{"compound": "vacancy-ordered double perovskite Rb2SnBr6", "system": "(001) in-plane biaxial strain of -2.25%", "method": "r2SCAN", "average electron effective mass [m0]": 0.35}
{"compound": "W5Mo2C7", "space_group": "No. 8", "system": "uniaxial [001] strain of +1.2%", "method": "r2SCAN", "longest center-to-vertex distance in the C coordination polyhedron [Å]": 2.230, "mean transverse normal strain [%]": -0.252}
{"compound": "SnZnO2", "space_group": "No. 99", "system": "at p = 4 GPa", "method": "r2SCAN+D3(BJ)", "unit cell dimension a [Å]": 3.817, "lattice constant c [Å]": 11.56, "density [g/cm³]": 6.394, "average nearest-neighbor distance [Å]": 2.073, "shortest Sn–neighbor distance in the first coordination shell [Å]": 2.197, "longest center-to-vertex distance in the Sn coordination polyhedron [Å]": 2.231}
{"compound": "TiCu", "space_group": "P4/nmm", "system": "-3% biaxial strain in the (001) plane", "method": "PBE", "calculated bandgap [eV]": 0.0}
{"compound": "CaFeSi2O6", "space_group": "No. 15", "system": "(100) in-plane biaxial strain of +2%", "method": "PBEsol", "unit cell dimension a [Å]": 9.845, "lattice parameter b [Å]": 9.012, "lattice constant c [Å]": 5.283, "density [g/cm³]": 3.641, "average nearest-neighbor distance [Å]": 1.743, "shortest O–neighbor distance in the first coordination shell [Å]": 1.602, "measured": "CaFeSi2O6 (C2/c): a = 9.845, b = 9.029, c = 5.245 Å (single crystal, 298 K, single-crystal X-ray diffraction, on the paper's own axes); unstrained CaFeSi2O6 (hedenbergite (monoclinic pyroxene), C2/c): density = 3.55 g/cm³"}
{"compound": "Mo4AlSe8", "space_group": "No. 216", "system": "initial space group Imm2", "method": "SCAN", "remark": "doubtful: it includes the strain energy of another functional's geometry", "formation energy [eV atom⁻¹]": -0.7}
{"compound": "Ba2ZrSnO6", "space_group": "No. 123", "system": "(001) in-plane biaxial strain of -2.4%", "method": "mBJ", "average electron effective mass [m0]": 0.35}
{"compound": "Mg3Al2N4", "space_group": "C2/c", "system": "-1.2% uniaxial strain along [100]", "method": "r2SCAN", "harmonic average of the effective mass of holes over crystal directions [m0]": 0.791}
{"compound": "HfTiGe2", "space_group": "Pmmn", "method": "PBE", "unit cell dimension a [Å]": 3.819, "lattice parameter b [Å]": 7.553, "lattice constant c [Å]": 4.899, "density [g/cm³]": 8.734, "average nearest-neighbor distance [Å]": 2.670}
{"compound": "Al5BN3P3", "space_group": "No. 8", "system": "at p = 6 GPa", "method": "PET-OMat-S (machine-learned potential)", "V/N [A^3/atom]": 13}
{"compound": "CaFe2S4", "space_group": "No. 141", "system": "at p = 3 GPa", "method": "HSEsol", "maximum local spin moment [Bohr magnetons]": 1.234}
{"compound": "ordered Hf2TiSi0.5Ge0.5O8", "space_group": "No. 115", "method": "MACE-MPA-0+D3(BJ) (machine-learned potential)", "Hill-averaged shear modulus GH [GPa]": 67.12, "polycrystalline Young's modulus (Hill) [GPa]": 182.2, "elastic modulus C11 [GPa]": 368.6, "elastic modulus C12 [GPa]": 93.92, "elastic modulus C13 [GPa]": 145.0, "elastic modulus C33 [GPa]": 423.2}
{"compound": "ordered SnTe0.5S0.5Se", "system": "freestanding sheet, +1.5% in-plane biaxial strain", "method": "PW91", "remark": "doubtful", "workfunction [eV]": 5.3}
{"compound": "PdCoB2", "space_group": "I-4m2", "method": "PET-OMat-S (machine-learned potential)", "remark": "without LO-TO splitting", "highest optical phonon frequency at Γ [cm-1]": 711}
{"compound": "Ta2NbN3", "space_group": "Cm", "system": "-2% biaxial strain in the (001) plane", "method": "PBEsol", "unit cell dimension a [Å]": 7.504, "lattice parameter b [Å]": 2.870, "lattice constant c [Å]": 5.890, "density [g/cm³]": 13.28, "average nearest-neighbor distance [Å]": 2.172, "shortest Ta–neighbor distance in the first coordination shell [Å]": 2.168}
{"compound": "ecandrewsite (ZnTiO3)", "method": "PBEsol", "remark": "without LO-TO splitting", "highest optical phonon frequency at Γ [cm-1]": 685}